## Zr3TiAg4In4 in P-43m
DFT-HSE06 results
density: 7.585 g cm⁻³
mean nearest-neighbour (NN) spacing: 2.767 Å
a-axis lattice constant: 6.426 Å
mean bond length at the Zr site for 4-fold coordination: 2.800 Å
mean bond length at the Ti site for 4-fold coordination: 2.733 Å

## Pt3Mo in P6_3/mmc
WC results
density of states N(E) averaged over approximately EF ± 0.2 eV: 0.719 states/eV per atom

## K2TiRuC6 in Fm-3m
r2SCAN+D3(BJ)-ATM results
density of states N(E) averaged over approximately EF ± 0.2 eV: 0.457 states/eV per atom

## SnInPd3Se2 in R-3m
PET-OMat-S (machine-learned potential) results
formation enthalpy: -0.45 eV atom⁻¹

## SnZnCu2Se3S in Cm
mBEEF results
remark: doubtful: it includes the strain energy of another functional's geometry
alloy formation enthalpy from the P-42m parent compounds Cu2ZnSnS4 and Cu2ZnSnSe4: 3.030 meV atom⁻¹

## AgTiHf in P4/nmm
MACE-MPA-0 (machine-learned potential) results
elastic stiffness coefficient c44: 67.45 GPa
Voigt-Reuss-Hill Poisson ratio ν_VRH: 0.328
longitudinal wave velocity of the polycrystalline aggregate: 4.135 km/s
vt (polycrystal): 2.090 km/s
elastic-constant Debye temperature TD: 261.6 K

## SnBaK2I6 in R3, -0.8% uniaxial deformation along [11-20]
MACE-MPA-0 (machine-learned potential) results
E_strained − E_unstrained: 0.103 meV atom⁻¹
uniaxial stress (tension positive): -0.080 GPa

## BiSbIn2O6 in Pmn2_1
DD-RSH-CAM+SOC results
computed smallest direct gap: 3.589 eV

## Ga2AlP2Sb in I-4m2
PET-OMat-S (machine-learned potential) results
polycrystalline shear modulus in the Voigt-Reuss-Hill approximation: 37.43 GPa
Hill Young's modulus EH: 94.01 GPa
elastic stiffness coefficient c11: 122.2 GPa
elastic stiffness coefficient c12: 25.12 GPa
elastic stiffness coefficient c13: 47.01 GPa
elastic stiffness coefficient c33: 95.28 GPa

## Ni3Co in R-3m, +0.8% (0001) biaxial strain
DFT-PBEsol results
density of states N(E) averaged over approximately EF ± 0.2 eV: 1.251 states/eV per atom
mean Fermi speed: 2.907 10⁵ m/s
spin polarisation in the vicinity of the Fermi level: -73.38 %
largest local magnetic moment (spin contribution): 1.719 Bohr magnetons
E_strained − E_unstrained: 2.138 meV atom⁻¹
average in-plane stress (tensile positive): 3.942 GPa
experiment: unstrained Ni3Co (alloy, Fm-3m): ordered moment = 1.9 μB (for Co, neutron diffuse scattering)

## Ca2CuZn6 in P-3m1
DFT-PBEsol results
elastic stiffness coefficient c44: 26.00 GPa
Voigt-Reuss-Hill Poisson ratio ν_VRH: 0.391
longitudinal wave velocity of the polycrystalline aggregate: 3.879 km/s
vt (polycrystal): 1.643 km/s
elastic-constant Debye temperature TD: 213.2 K

## Sn2SrN2 in R-3m
optB86b-vdW results
volume per atom: 19.0 Å³/atom

## NbInMg4O8 in F-43m
LAK results
remark: doubtful
electron effective mass m*: 4.94 m_e

## AlRuCl6 in R-3m, ε = +2% along [0001], all other strain components zero
DFT (LDA) results
remark: not the ground state
largest local magnetic moment (spin contribution): 0.727 Bohr magnetons

## Mo3NbHf2 in R-3m
DFT-r2SCAN results
formation enthalpy: -0.14 eV atom⁻¹

## VTaTi2Ge2 in P-4m2
DFT-PBEsol results
remark: without LO-TO splitting
maximum zone-center phonon frequency (no LO-TO splitting): 319 cm^-1